First-principles data

Task: estimate the r²SCAN result for SeSi₂TeZr₂ (space group P4mm, No. 99).
Answer: volume per atom 21.1 Å³/atom

Q: What does GGA-PBEsol give for CoCu₂O₂Se₂Sr₂ (space group I4/mmm, No. 139)?
A: The electronic DOS in a window of about ±0.2 eV centered on the Fermi energy is 0.467 states/eV per atom, the spin polarisation near the Fermi level is -73.84 % and the max. atomic spin moment m_s is 1.850 μ_B.

Task: estimate the r²SCAN result for Ir_Nb in La₃NbO₇ (space group Cmcm, No. 63) (1/4 substitution).
Answer: substitution energy E_sub 7.98 eV

Q: What does r²SCAN give for C_N⁰ in CNNb₂ (space group Cmc2₁, No. 36) (supercell size: 32 atoms, reference: pure elements)?
A: The formation enthalpy is 2.28 eV.

Task: estimate the DFT-LDA result for a slab model of the (100) surface of BaPdRhSb₂ (approximately 9 Å thick, indexed in the ordered unit cell, with Ni on the outermost Rh sites).
Answer: vacuum work function 4.03 eV

Task: estimate the HSE result for ErSe₂Tl (space group R3̄m, No. 166).
Answer: max. atomic spin moment m_s 3.000 μ_B

Task: estimate the DFT-LDA result for CoMg₄ (space group C2/c, No. 15).
Answer: electronic DOS in a window of about ±0.2 eV centered on the Fermi energy 0.590 states/eV per atom, spin polarisation near the Fermi level -33.86 % and max. atomic spin moment m_s 0.849 μ_B

As measured, AlLiSe2 (Pna21) has a band gap of 3.6 eV (powder, optical band gap).
Q: What does HSEsol give for AlLiSe₂ (space group I4̄2d, No. 122)?
A: The theoretical bandgap energy is 3.87 eV.

Task: estimate the GGA-PBEsol result for Mg6CrWN8 (space group Cm).
Answer: CBM effective mass 1.93 mₑ

Task: estimate the r²SCAN result for Ag_Mg in Au₂MgY (space group P6₃/mmc, No. 194) (1/8 substitution).
Answer: electronic DOS in a window of about ±0.4 eV centered on the Fermi energy 0.504 states/eV per atom

Q: What does r²SCAN give for V_Sc⁰ (next to 1 Sb and 5 Te) in SbSc₄Te₃ (space group Cmmm, No. 65) (32-atom simulation cell)?
A: The mean radial shift ⟨Δr⟩ of the defect's first neighbours (negative if inward) is -0.026 Å and the largest displacement magnitude among host-lattice atoms is 0.055 Å.

In experiments on undoped O5Ta2 (phase not stated), the band gap is 3.9 eV.
Q: What does HSE give for Ce_Ta in O₅Ta₂ (space group Pmmn, No. 59) (25% Ce substitution) (remark: doubtful: the moment doesn't fit the electron count, so bands are partly filled on this k-mesh)?
A: The theoretical largest gap near E_F is 2.285 eV, the theoretical energy of the lowest unoccupied state relative to the highest occupied state is 0.000 eV, the net spin magnetisation per cell is 0.875 μ_B and the max. atomic spin moment m_s is 0.385 μ_B.

Q: What does DFT-LDA give for the (110) surface of Sn3Se4 (space group C2/m) (7.6 Å film)?
A: The theoretical bandgap energy is 0.42 eV.

Task: estimate the GGA-PBEsol result for C₇Ge₅HfSi (space group Cm, No. 8).
Answer: CBM effective mass 0.41 mₑ

Q: What does PBEsol+D3 give for the (010) surface of Lu2Si2O7 (space group P21/c) (5.3 Å film) (remark: doubtful: it includes the strain energy of another functional's geometry)?
A: The surface energy per unit area is 1.53 J m⁻².

Task: estimate the HSEsol result for C₂HfP₂Zr₅ (space group Amm2, No. 38) (remark: doubtful: it includes the strain energy of another functional's geometry).
Answer: mixing energy relative to Zr₃CP and Hf₃CP in the Cmcm structure -5.291 meV atom⁻¹